Computed values

Task: estimate the DFT-r2SCAN result for α-Bi$_{2}$Pd(010) [C2/m] (8.5 Å film) (remark: doubtful: it includes the strain energy of another functional's geometry).
Answer: surface energy γ 0.63 J m⁻²

Task: estimate the PBE+D3(BJ) result for a neutral Nb vacancy in NbMoSSe3 [P3m1] (24-atom cell).
Answer: mean radial shift ⟨Δr⟩ of the defect's first neighbours (negative if inward) 0.035 Å and maximum displacement of a host atom from its unrelaxed position 0.142 Å

Q: What does MACE-MPA-0 (machine-learned potential) give for the As$_\text{N}$ defect (next to 3 Hf and 3 Zr) in HfZrTiN$_{3}$ [P3m1] (1 in 12)?
A: The substitution energy is 4.63 eV.

When MgI2 (P-3m1) is measured, the volume is 34.18 Å³/atom (150 K, diffraction).
Q: What does rev-vdW-DF2 give for CdI2-type magnesium iodide?
A: The average volume per atom is 34.2 Å3/atom.

Task: estimate the SevenNet-0 (machine-learned potential) result for CsKPbO$_{3}$ [P2$_{1}$/m].
Answer: θ$_{D}$ from elastic constants 168.8 K

Task: estimate the PBE+D3(BJ) result for Sn$_{2}$ZnO$_{3}$ [P2$_{1}$/m].
Answer: average volume per atom 17.2 Å3/atom

Task: estimate the DFT-r2SCAN result for the Cl$_\text{S}$ defect (site 2 of 3) in ZrTiS$_{3}$Se [P3m1] (1 in 12).
Answer: density of states within about 0.4 eV of the Fermi energy 0.404 states/eV per atom

Task: estimate the DFT-PBEsol result for NaCl-type strontium sulphide(001) (17.9 Å film).
Answer: mean nearest-neighbour (NN) spacing 2.965 Å, slab thickness between the outermost nuclei 14.94 Å and shortest interatomic distance d$_{min}$ 2.928 Å